DFT results

Task: estimate the r2SCAN meta-GGA result for LaMgO6Re [P312].
Answer: calculated bandgap energy 2.44 eV

Q: What does r2SCAN meta-GGA give for FeGeV2 [P21/m]?
A: The calculated bandgap energy is 0.00 eV.

Task: estimate the r2SCAN meta-GGA result for AuCs2F8I [Immm].
Answer: calculated bandgap energy 2.00 eV

Task: estimate the HSE06 hybrid DFT result for AgO7P2Pd [C2].
Answer: calculated bandgap energy 0.86 eV

Task: estimate the HSE06 hybrid DFT result for C18H14Cl4CuN4O10 [P-1].
Answer: calculated bandgap energy 2.09 eV

Q: What does HSE06 hybrid DFT give for As2BiLa4Sb [P2/m]?
A: The calculated bandgap energy is 0.00 eV.

Q: What does r2SCAN meta-GGA give for BF3ORa [P21/c]?
A: The calculated bandgap energy is 7.39 eV.

Task: estimate the HSE06 hybrid DFT result for Ag3FeO8V2 [C2/c].
Answer: calculated bandgap energy 2.82 eV

In experiments on Cr2MnO4 (Fd-3m), the band gap is 2.5 eV (single crystal, 10 K, optical conductivity onset from reflectivity).
Task: estimate the GW (G₀W₀@r²SCAN) result for manganochromite (Cr2MnO4).
Answer: calculated bandgap energy 3.62 eV

Q: What does HSE06 hybrid DFT give for NiMn3(PO4)4 [Pm]?
A: The calculated bandgap energy is 0.00 eV.

Q: What does r2SCAN meta-GGA give for CdZnS2 [Pmc21]?
A: The calculated bandgap energy is 2.01 eV.

Q: What does r2SCAN meta-GGA give for CaIn3Mg [I-4m2]?
A: The calculated bandgap energy is 0.00 eV.

Task: estimate the HSE06 hybrid DFT result for MoO6TaV2 [R3].
Answer: calculated bandgap energy 2.20 eV

Q: What does GW (G₀W₀@r²SCAN) give for AlFO4Sr3 [I4/mcm]?
A: The calculated bandgap energy is 7.00 eV.

Task: estimate the HSE06 hybrid DFT result for H8O8PbSr2 [P21/c].
Answer: calculated bandgap energy 4.21 eV

Q: What does r²SCAN+rVV10 give for Sb5Sc4Y [Immm]?
A: The calculated bandgap energy is 0.00 eV.

Q: What does r2SCAN meta-GGA give for Mo2NbW3 [Imma]?
A: The calculated bandgap energy is 0.00 eV.

Q: What does r2SCAN meta-GGA give for Pt4Ta3 [I4/mmm]?
A: The calculated bandgap energy is 0.00 eV.

Task: estimate the HSE06 hybrid DFT result for PuRbS3Sn [P21/m].
Answer: calculated bandgap energy 1.68 eV

Task: estimate the HSE06 hybrid DFT result for Ba4O12PbZr3 [Im-3m].
Answer: calculated bandgap energy 3.83 eV

Task: estimate the HSE06 hybrid DFT result for CaHgNaSb [F-43m].
Answer: calculated bandgap energy 0.67 eV

Q: What does HSE06 hybrid DFT give for KTa(PO4)2 [P-3]?
A: The calculated bandgap energy is 5.36 eV.

Q: What does HSE06 hybrid DFT give for CsHO7Si3 [P212121]?
A: The calculated bandgap energy is 6.64 eV.

Task: estimate the HSE06 hybrid DFT result for BaCaF7Ti [P21/c].
Answer: calculated bandgap energy 3.45 eV

Q: What does HSE06 hybrid DFT give for CrGdO6Pt [P-31c]?
A: The calculated bandgap energy is 0.73 eV.

Q: What does HSE06 hybrid DFT give for C12H13N7O3 [P-1]?
A: The calculated bandgap energy is 3.37 eV.

Q: What does HSE06 hybrid DFT give for Dy(HCO2)3 [R3m] (remark: 4f levels left out)?
A: The calculated bandgap energy is 5.86 eV.

Q: What does HSE06 hybrid DFT give for Am(BH4)2 [Fdd2]?
A: The calculated bandgap energy is 1.83 eV.

Q: What does HSE06 hybrid DFT give for C12H5Cl2N5O7 [P-1]?
A: The calculated bandgap energy is 3.05 eV.

Task: estimate the HSE06 hybrid DFT result for C12H20N2OSi [P21].
Answer: calculated bandgap energy 4.68 eV

Q: What does HSE06 hybrid DFT give for Ag2AlCaF8 [P2/m]?
A: The calculated bandgap energy is 0.95 eV.

Measurements on Cl2O2W (Cc) find a band gap of 2.8 eV (UV-vis diffuse reflectance).
Task: estimate the HSE06 hybrid DFT result for Cl2O2W [Pmc21].
Answer: calculated bandgap energy 3.22 eV